Calculated properties

At the PET-OMat-S (machine-learned potential) level, rhombohedral LaWAs3 [R-3c] shows a lowest q = 0 optical phonon frequency ν_opt (minus sign if imaginary) of -78.87 1/cm.
At the MACE-MPA-0 (machine-learned potential) level, cubic Ba4Zr3TaO12 [Im-3m] shows a formation energy from the elements of -3.31 eV atom⁻¹.
According to LDA, a sheet of ordered MoS0.5Se1.5 (remark: doubtful) has an EA of 4.10 eV.
At the PBEsol level, tetragonal ordered Hf0.5Ti0.5Se2 [I-4m2] (at 5 GPa) shows an average volume per atom of 21.1 Å^3/atom.
At the HSE06 level, tetragonal CeO2 [P42/mnm] shows a theoretical E_gap of 4.08 eV. Measurements on CeO2 (Fm-3m) find a band gap of 3.2 eV (bulk).
According to PBE, orthorhombic PbSrHfSnO6 [Pmmm] (at 6 GPa) has an a of 4.106 Å, a lattice parameter b of 5.760 Å, a cell parameter along the c axis of 5.770 Å, a density of 8.373 g/cc, an average distance from each atom to its closest neighbor of 2.205 Å and a minimum first-shell distance around O of 2.030 Å.
At the r²SCAN level, hexagonal NiAl [P-6m2] shows an average volume per atom of 12.2 Å^3/atom. When NiAl (Pm-3m) is measured, the volume is 11.96 Å³/atom (diffraction).
At the r²SCAN level, a sheet of MoSSe shows an average electron effective mass of 0.48 m_0.
At the PBE+U level, cubic Eu6Co6P17 [I-43m] shows a magnetic moment of 1.42 μ_B/atom.
At the HSE06 level, cubic perovskite BaZrO3 (on the lattice of PbZrO3) shows a theoretical direct gap Eg,dir of 4.887 eV. Experimentally, unstrained BaZrO3 (cubic perovskite, Pm-3m) has a smallest direct gap of 4.89 eV (UV-visible transmittance).
At the PBE level, cubic MgCr4O8 [F-43m] shows an average volume per atom of 11.1 Å^3/atom.
At the PBEsol level, vacancy-ordered double perovskite Cs2TeCl6 [Fm-3m] shows a theoretical direct gap Eg,dir of 2.768 eV.
According to r²SCAN, C [Fd-3m] has an average volume per atom of 5.7 Å^3/atom. As measured, C (Fd-3m) has a volume of 5.67 Å³/atom (293 K, diffraction).
At the r²SCAN level, trigonal Ga3PAsSb [P3m1] (remark: doubtful) shows a DOS near EF (about ±0.2 eV) of 0.013 states/eV per atom.
According to LDA, monoclinic MgBiVO5 [P21/c] has a theoretical direct gap Eg,dir of 3.030 eV.
At the PBE level, tetragonal VWN2Se2 [P4/mmm] (+1.5% biaxial strain in the (001) plane) shows a maximum atom-resolved spin moment of 1.042 Bohr magnetons.
At the PBE level, rhombohedral GaNbC2 [R3m] shows an average electron effective mass of 0.34 m_0.
At the LDA level, cubic Cs2PbSnBr6 [Fm-3m] shows an average electron effective mass of 0.11 m_0.
At the Stillinger-Weber (force field) level, trigonal Zn6SSe4Te [P3m1] shows a lowest q = 0 optical phonon frequency ν_opt (minus sign if imaginary) of 36.39 1/cm.
At the PBE+D3(BJ) level, orthorhombic Mo3VS8 [Imm2] shows an average volume per atom of 17.0 Å^3/atom.
At the HSEsol level, tetragonal ScGaP2O8 [P-4] (+2% biaxial strain in the (001) plane) (remark: doubtful: it includes the strain energy of another functional's geometry) shows a ΔE vs. the undeformed cell of 0.636 meV/atom.
At the r2SCAN+rVV10 level, VPtTe4 [P2/m] (-3% biaxial strain in the (001) plane) shows a DOS near EF (about ±0.2 eV) of 0.403 states/eV per atom, a spin polarisation in the vicinity of the Fermi level of 19.57 % and a maximum atom-resolved spin moment of 1.869 Bohr magnetons.
According to PBEsol+U, TiO2 [P3221] (+1.6% uniaxial strain along [1-100]) has an average electron effective mass of 1.40 m_0. In experiments on unstrained TiO2 (anatase, I41/amd), the electron mass is 1 m_e (smallest effective mass, slightly oxygen-deficient).
At the PBEsol level, PtPdTe4 [C2/m] (-0.8% biaxial strain in the (001) plane) shows a d_max from Pd to its first coordination shell of 2.704 Å and an εzz (z normal to the (001) plane) of 0.825 %.
According to PBE, trigonal WNb2C3 [P-3m1] (at 5 GPa) has a theoretical E_gap of 0.00 eV.
According to r2SCAN+rVV10, trigonal Hf2Zr3TiN6 [P3m1] (remark: doubtful: it includes the strain energy of another functional's geometry) has a formation energy from the elements of -2.05 eV atom⁻¹.
At the PBEsol level, monoclinic SnWO5 [Pm] (-0.5% biaxial strain in the (001) plane) shows an average volume per atom of 13.5 Å^3/atom.
According to PBEsol+U, NiBi2SnO6 [R3] has a reciprocal of the direction-averaged inverse hole effective mass of 2.308 m_0 and a maximum atom-resolved spin moment of 1.733 Bohr magnetons.
At the HSE06@PBE level, hexagonal Mg4Ga2O7 [P63/mmc] shows a theoretical direct gap Eg,dir of 4.333 eV.
At the SevenNet-0 (machine-learned potential) level, Ni3Fe [R-3m] (-2% biaxial strain in the (0001) plane) shows an average volume per atom of 10.6 Å^3/atom. Experiment gives unstrained Ni3Fe (Pm-3m) a volume of 11.14 Å³/atom (diffraction).
According to PBEsol, rhombohedral BiSe3 [R3m] has a formation energy from the elements of 0.07 eV atom⁻¹.
At the AM05 level, Co [Fm-3m] shows a DOS near EF (about ±0.2 eV) of 1.194 states/eV per atom, a mean Fermi velocity ⟨vF⟩ of 3.681 10⁵ m/s, a spin polarisation in the vicinity of the Fermi level of -73.67 % and a maximum atom-resolved spin moment of 1.718 Bohr magnetons. In the lab, Co (cubic close-packed (fcc), nanocrystalline, Fm-3m) shows an ordered moment of 1.8 μB (film, 21.6 nm, for Co, 300 K, SQUID magnetometry).